nasonite (Ca4Pb6Si6O21Cl2): theory against experiment

### Volume
| source | value | notes |
|---|---|---|
| r2SCAN+rVV10 | 14.85 Å³/atom | calculated |
| expt. | 14.97 Å³/atom | diffraction |

### Density
| source | value | notes |
|---|---|---|
| r2SCAN+rVV10 | 5.68 g/cm³ | calculated |
| expt. | 5.55 g/cm³ | nasonite, measured specific gravity, natural mineral |